DFT results

We ran r²SCAN on CuHf<sub>5</sub>As<sub>3</sub> in No. 193 and found that its volume is 17.6 Å³ per atom.
We ran r2SCAN+U on Cu3MgSi4O12 in Pmc21 and found that its volume is 11.8 Å³ per atom.
We ran r2SCAN+U on Tc<sub>4</sub>Mn<sub>2</sub>CuCaO<sub>12</sub> in No. 71 and found that its volume is 10.9 Å³ per atom.
When Ga<sub>15</sub>Ag<sub>9</sub>Pd<sub>8</sub> in No. 12 (no spin) is calculated with r²SCAN, the volume is 16.5 Å³ per atom.
When Ni<sub>3</sub>Ti<sub>2</sub>ZrAs in No. 63 is calculated with r²SCAN, the volume is 14.8 Å³ per atom.
We ran r2SCAN+U on gallium monoxide in No. 58 (no spin) and found that its volume is 14.8 Å³ per atom.
When delta-molybdenum mononitride in No. 186 is calculated with r²SCAN, the volume is 10.0 Å³ per atom. In the lab, MoN (P63mc) shows a volume of 10.01 Å³/atom (diffraction).
When Cu<sub>3</sub>AsP in No. 164 is calculated with r2SCAN+rVV10, the volume is 14.8 Å³ per atom.
When ThCo2 in P42/mmc is calculated with r²SCAN, the volume is 18.5 Å³ per atom.
When Zn<sub>2</sub>Ag<sub>2</sub>SiO<sub>5</sub> in No. 63 is calculated with r²SCAN, the volume is 15.5 Å³ per atom.
When Rh<sub>2</sub>Y<sub>3</sub>Sb<sub>3</sub> in No. 11 is calculated with r²SCAN, the volume is 23.5 Å³ per atom.
When aluminum monoxycarbide in No. 122 is calculated with r²SCAN, the volume is 11.2 Å³ per atom.